At the DFT-r2SCAN level, Pd5Pt4 (space group I4/mmm) (under an applied pressure of 2 GPa) shows a lattice parameter a of 9.947 Å, a lattice parameter c of 2.753 Å, a density ρ of 16.00 g cm⁻³, an average nearest-neighbour interatomic distance of 2.709 Å, a shortest Pd nearest-neighbour distance of 2.709 Å and a largest Pd–ligand distance in the first coordination shell of 2.753 Å. At the DFT-r2SCAN level, Zn6FePtBa2 (space group Fm-3m) (under an applied pressure of 8 GPa) shows a lattice parameter a of 9.317 Å, a density ρ of 7.538 g cm⁻³, an average nearest-neighbour interatomic distance of 2.468 Å, a shortest Pt nearest-neighbour distance of 2.420 Å, a largest Pt–ligand distance in the first coordination shell of 2.420 Å and a volume change of -9.145 %. At the DFT-r2SCAN level, Al3Cu2IrHf3 (space group P-62m) (under an applied pressure of 12 GPa) shows a lattice parameter a of 6.326 Å, a lattice parameter c of 3.977 Å, a density ρ of 11.27 g cm⁻³, an average nearest-neighbour interatomic distance of 2.525 Å and an average Cu-site bond length (9 nearest neighbors) of 2.637 Å. According to DFT-PBEsol, HfLa2N2S2 (space group I4/mmm) has a lattice parameter a of 4.211 Å, a lattice parameter c of 14.48 Å, a density ρ of 7.094 g cm⁻³ and an average nearest-neighbour interatomic distance of 2.415 Å. At the HSE06+D3 level, HfOI2 (space group R3m) (under an applied pressure of 1.5 GPa) shows a lattice parameter a of 3.665 Å, a lattice parameter c of 23.53 Å, a density ρ of 8.159 g cm⁻³, an average nearest-neighbour interatomic distance of 2.591 Å, a shortest O nearest-neighbour distance of 2.116 Å and a largest O–ligand distance in the first coordination shell of 2.116 Å. According to DFT-HSE06, HgCd5SSe5 (space group R3) has a lattice parameter a of 7.485 Å, a lattice parameter c of 21.17 Å, a density ρ of 5.770 g cm⁻³ and an average nearest-neighbour interatomic distance of 2.618 Å. According to DFT-r2SCAN, NiPtTi2Si2 (space group R3m) has a lattice parameter a of 4.040 Å, a lattice parameter c of 19.82 Å, a density ρ of 7.213 g cm⁻³ and an average nearest-neighbour interatomic distance of 2.426 Å. At the DFT-r2SCAN level, Ru3CoAgAl4 (space group Fmm2) (+3.6% biaxial strain in the (001) plane) shows a lattice parameter a of 4.563 Å, a unit-cell parameter b of 13.57 Å, a lattice parameter c of 8.301 Å, a density ρ of 7.469 g cm⁻³, an average nearest-neighbour interatomic distance of 2.578 Å and a shortest Co nearest-neighbour distance of 2.612 Å. At the DFT-r2SCAN level, GaZn3Y4 (space group R-3m) (+2.4% axial strain in the [1-100] direction) shows a lattice parameter a of 5.121 Å, a lattice parameter c of 24.66 Å, a density ρ of 5.618 g cm⁻³, an average nearest-neighbour interatomic distance of 3.053 Å, a shortest Ga nearest-neighbour distance of 3.080 Å and a largest Ga–ligand distance in the first coordination shell of 3.143 Å. According to DFT-r2SCAN, Ba4Zr3TiO12 (space group P4/mmm) (at 6 GPa) has a lattice parameter a of 4.120 Å, a lattice parameter c of 16.39 Å, a density ρ of 6.343 g cm⁻³, an average nearest-neighbour interatomic distance of 2.202 Å, a shortest O nearest-neighbour distance of 1.914 Å and a largest O–ligand distance in the first coordination shell of 2.109 Å. According to DFT-r2SCAN, Al8Ni2Pt3AgIr2 (space group Amm2) has a lattice parameter a of 5.884 Å, a unit-cell parameter b of 5.874 Å, a lattice parameter c of 12.72 Å, a density ρ of 10.65 g cm⁻³ and an average nearest-neighbour interatomic distance of 2.542 Å. According to DFT-r2SCAN, SnHgLi2S2Te2 (space group Fmm2) has a lattice parameter a of 8.377 Å, a unit-cell parameter b of 8.821 Å, a lattice parameter c of 11.93 Å, a density ρ of 4.918 g cm⁻³ and an average nearest-neighbour interatomic distance of 2.544 Å. According to DFT-PBEsol, LaAgOSe (space group P4/nmm) has a lattice parameter a of 4.090 Å, a lattice parameter c of 9.153 Å, a density ρ of 7.412 g cm⁻³ and an average nearest-neighbour interatomic distance of 2.550 Å. As measured, LaAgOSe (P4/nmm) has a = 4.125, c = 9.3 Å. According to DFT-r2SCAN, Ag7Al3 (space group C2/m) has a lattice parameter a of 14.55 Å, a unit-cell parameter b of 4.084 Å, a lattice parameter c of 5.696 Å, a density ρ of 8.401 g cm⁻³, an average nearest-neighbour interatomic distance of 2.789 Å and a ∠(a, c) of the conventional cell of 102.4 °. At the DFT-PBEsol level, SnRuMn2 (space group F-43m) (↑↑ spin arrangement) shows a lattice parameter a of 6.167 Å, a density ρ of 9.335 g cm⁻³ and an average nearest-neighbour interatomic distance of 2.670 Å. According to DFT-HSE06, Si2N2O (disilicon dinitride oxide) (space group Cmc2_1) has a lattice parameter a of 8.887 Å, a unit-cell parameter b of 5.505 Å, a lattice parameter c of 4.856 Å, a density ρ of 2.801 g cm⁻³, an average nearest-neighbour interatomic distance of 1.661 Å and a shortest O nearest-neighbour distance of 1.622 Å. In experiments on Si2N2O (Cmc21), a = 8.843, b = 5.473, c = 4.835 Å (on the paper's own axes) and the density is 2.81 g/cm³ (orthorhombic, theoretical density). According to r²SCAN+rVV10, SnZnSSe (space group P6_3mc) (under biaxial strain of +0.5% in the (0001) plane) has a lattice parameter a of 3.945 Å, a lattice parameter c of 15.62 Å, a density ρ of 4.656 g cm⁻³, an average nearest-neighbour interatomic distance of 2.493 Å, a shortest Sn nearest-neighbour distance of 2.622 Å and a largest Sn–ligand distance in the first coordination shell of 2.793 Å. According to DFT-r2SCAN, Ru2MoNb3 (space group P4/mmm) (under biaxial strain of +2% in the (001) plane) has a lattice parameter a of 3.252 Å, a lattice parameter c of 9.359 Å, a density ρ of 9.678 g cm⁻³, an average nearest-neighbour interatomic distance of 2.755 Å, a shortest Mo nearest-neighbour distance of 2.764 Å and a largest Mo–ligand distance in the first coordination shell of 2.764 Å. At the DFT-HSE06 level, Tl2O6BrCl (space group R3m) shows a lattice parameter a of 6.152 Å, a density ρ of 5.325 g cm⁻³ and an average nearest-neighbour interatomic distance of 1.843 Å. At the DFT-r2SCAN level, B2 AlPt (space group Pm-3m) shows a lattice parameter a of 3.066 Å, a density ρ of 12.80 g cm⁻³ and an average nearest-neighbour interatomic distance of 2.655 Å. Experimentally, AlPt (P213) has a density of 12.8 g/cm³ (X-ray). At the DFT-r2SCAN level, Ga2In2GeO8 (space group C2/m) (under biaxial strain of -1% in the (001) plane) shows a lattice parameter a of 12.82 Å, a unit-cell parameter b of 3.121 Å, a lattice parameter c of 9.796 Å, a density ρ of 5.884 g cm⁻³, an average nearest-neighbour interatomic distance of 1.877 Å and a shortest Ga nearest-neighbour distance of 1.839 Å. According to HSE06+D3, SO3 (space group Cmcm) has a lattice parameter a of 5.603 Å, a unit-cell parameter b of 9.583 Å, a lattice parameter c of 5.752 Å, a density ρ of 1.722 g cm⁻³ and an average nearest-neighbour interatomic distance of 1.406 Å. When SO3 (γ, Pna21) is measured, the density is 2.29 g/cm³. According to DFT-r2SCAN, Ag2PbGeO4 (space group I222) has a lattice parameter a of 5.946 Å, a unit-cell parameter b of 6.036 Å, a lattice parameter c of 6.615 Å, a density ρ of 7.827 g cm⁻³, an average nearest-neighbour interatomic distance of 2.008 Å and a shortest Ag nearest-neighbour distance of 2.266 Å. According to DFT-r2SCAN, Rb4SiO4 (rubidium orthosilicate) (space group P-1) (-1% axial strain in the [100] direction) has a lattice parameter a of 6.666 Å, a unit-cell parameter b of 6.831 Å, a lattice parameter c of 9.328 Å, a density ρ of 4.000 g cm⁻³, an average nearest-neighbour interatomic distance of 2.137 Å and a shortest Rb nearest-neighbour distance of 2.689 Å. At the DFT-PBEsol level, SmRbO2 (space group R-3m) (-1.5% axial strain in the [0001] direction) shows a lattice parameter a of 3.567 Å, a lattice parameter c of 18.99 Å, a density ρ of 6.378 g cm⁻³, an average nearest-neighbour interatomic distance of 2.486 Å, a shortest Sm nearest-neighbour distance of 2.349 Å and a largest Sm–ligand distance in the first coordination shell of 2.349 Å. In experiments on unstrained SmRbO2 (R-3m), a = 3.595, c = 19.55 Å (diffraction). According to DFT-HSE06, HgRb2Cs2Sb2 (space group R-3m) has a lattice parameter a of 6.403 Å, a lattice parameter c of 31.68 Å, a density ρ of 3.900 g cm⁻³, an average nearest-neighbour interatomic distance of 3.354 Å, a shortest Sb nearest-neighbour distance of 2.671 Å and a largest Sb–ligand distance in the first coordination shell of 2.671 Å. According to DFT-PBEsol, NiCo2Fe2 (space group R3m) (under biaxial strain of -1.2% in the (0001) plane) has a lattice parameter a of 2.436 Å, a density ρ of 9.106 g cm⁻³, an average nearest-neighbour interatomic distance of 2.430 Å, a shortest Co nearest-neighbour distance of 2.421 Å, a largest Co–ligand distance in the first coordination shell of 2.494 Å and a strain perpendicular to the (0001) plane of 0.534 %. At the DFT-PBEsol level, SnGe4Si7 (space group Cm) (under biaxial strain of -3% in the (010) plane) shows a lattice parameter a of 14.24 Å, a unit-cell parameter b of 4.016 Å, a lattice parameter c of 9.164 Å, a density ρ of 3.996 g cm⁻³, an average nearest-neighbour interatomic distance of 2.358 Å and a shortest Si nearest-neighbour distance of 2.297 Å. According to DFT-r2SCAN, LaVO4 (lanthanum orthovanadate) (space group I4_1/a) has a lattice parameter a of 5.203 Å, a lattice parameter c of 11.93 Å, a density ρ of 5.221 g cm⁻³ and an average nearest-neighbour interatomic distance of 1.855 Å. At the DFT-r2SCAN level, Sn2Pb3SSe4 (space group R3m) (under biaxial strain of -4.5% in the (0001) plane) shows a lattice parameter a of 4.102 Å, a lattice parameter c of 55.08 Å, a density ρ of 7.493 g cm⁻³, an average nearest-neighbour interatomic distance of 2.972 Å, a shortest Se nearest-neighbour distance of 2.962 Å and a largest Se–ligand distance in the first coordination shell of 3.053 Å. According to DFT-r2SCAN, Bi2Sn2Ca (space group R-3m) has a lattice parameter a of 4.538 Å, a lattice parameter c of 27.41 Å, a density ρ of 7.086 g cm⁻³, an average nearest-neighbour interatomic distance of 3.092 Å, a shortest Bi nearest-neighbour distance of 3.043 Å and a largest Bi–ligand distance in the first coordination shell of 3.285 Å. According to DFT-r2SCAN, Cs3TeO3F3 (space group R3) has a lattice parameter a of 6.743 Å, a lattice parameter c of 16.45 Å, a density ρ of 4.856 g cm⁻³ and an average nearest-neighbour interatomic distance of 2.267 Å.